| Compound | Space group | System | lab value | Functional | Remark | Result |
|---|---|---|---|---|---|---|
| intermetallic CoIr2 | P-3m1 | +3% biaxial strain parallel to (0001), zero out-of-plane strain | - | LDA | - | density of states within about 0.2 eV of the Fermi level 1.208 states/eV per atom; mean Fermi velocity 4.257 10⁵ m/s; spin polarisation near the Fermi level -17.47 %; largest spin moment on one atom 1.427 μB |
| intermetallic RuNi2Cu2 | I4/mmm | - | - | GGA-PBEsol | - | calculated band gap 0.0 eV |
| CrFeAlSb (chromium iron aluminum antimonide) | P21 | under uniaxial strain of +2% in the [001] direction | - | optB86b-vdW | - | magnetic moment 1.0 μB per atom |
| ordered In0.625Sc0.375N | P222 | - | - | SevenNet-l3i5 (machine-learned potential) | - | shear modulus (Hill average) 43.79 GPa; Young's modulus (Hill average) 117.8 GPa; energy relative to the Cmm2 order -5.578 meV/atom |
| Pt3S2Se4 | C2/m | - | - | LDA | doubtful | density of states within about 0.2 eV of the Fermi level 0.171 states/eV per atom |
| nickel(II) sulfide | P42/mmc | fixed PtS cell | - | GGA-PBEsol | doubtful | density of states within about 0.2 eV of the Fermi level 0.601 states/eV per atom |
| In2GaP3 (indium gallium phosphide) | P3m1 | - | - | HSE | - | calculated band gap 1.1 eV |
| SnSi2O6 | C2 | - | - | vdW-DF-C09 | - | volume 13 Å³ per atom |
| InGaO3 (indium gallium oxide) | R3c | ε_biax = +1.6% in the (11-20) plane | - | LDA | - | energy relative to the unstrained cell 4.921 meV/atom; mean in-plane stress, positive in tension 4.408 GPa |
| Ta2Nb2CN3 | Cm | +3% uniaxial strain along [100], other dimensions held | - | PET-MAD-S 1.6 (machine-learned potential) | - | energy relative to the unstrained cell 11.87 meV/atom; uniaxial stress, positive in tension 11.10 GPa |
| NbSe2Br2 | C2/m | +3.6% biaxial strain in the (001) plane, other dimensions held | - | LDA | - | calculated band gap 0.5 eV |
| TiGeO4 | Cmmm | - | - | SevenNet-l3i5+D3(BJ) (machine-learned potential) | - | formation energy -2.4 eV per atom |
| intermetallic TaNbMo | P3m1 | - | - | GGA-PBE | - | density of states within about 0.2 eV of the Fermi level 0.964 states/eV per atom; mean Fermi velocity 4.764 10⁵ m/s |
| HfNbSi2O8 | P2 | - | - | LAK | doubtful | density of states within about 0.4 eV of the Fermi level 0.308 states/eV per atom |
| InGa2As3 (indium gallium arsenide) | I-4m2 | ε_biax = +1.2% in the (001) plane | - | PET-OMAD-S (machine-learned potential) | - | volume 25 Å³ per atom |
| NbSiC2 | P3m1 | - | - | LDA | doubtful: it includes the strain energy of another functional's geometry | formation energy 0.0 eV per atom |
| rock-salt BaS | Fm-3m | - | - | GGA-PBEsol | - | hole mass (harmonic mean over directions) 0.575 m_e |
| SnSi5C6 | P3m1 | - | - | GFN1-xTB (tight binding) | - | electron effective mass 0.74 electron masses |
| Ta2Cr3NbC6 (tantalum chromium niobium carbide) | Pmmm | +1.5% [010] uniaxial strain, lateral dimensions fixed | - | GGA-PBEsol | - | magnetic moment 0.5 μB per atom |
| intermetallic MnCoPt3Ni3 | P-4m2 | - | - | SevenNet-l3i5 (machine-learned potential) | - | lowest optical phonon at the zone centre (negative if imaginary) 84.78 cm⁻¹ |
| Li2Mg2CO | R3m | - | - | GGA-PBE | - | volume 12 Å³ per atom |
| Ge2Si5C5 | P3m1 | under 2 GPa | - | LDA | - | calculated band gap 0.0 eV |
| LiHAs2O6 | R32 | - | - | PBE+D3(BJ) | - | volume 8 Å³ per atom |
| niobium(V) oxide | I4/mmm | - | Nb2O5 (C2/c): volume 11.91 Å³/atom (diffraction) | GGA-PBEsol | - | volume 19 Å³ per atom |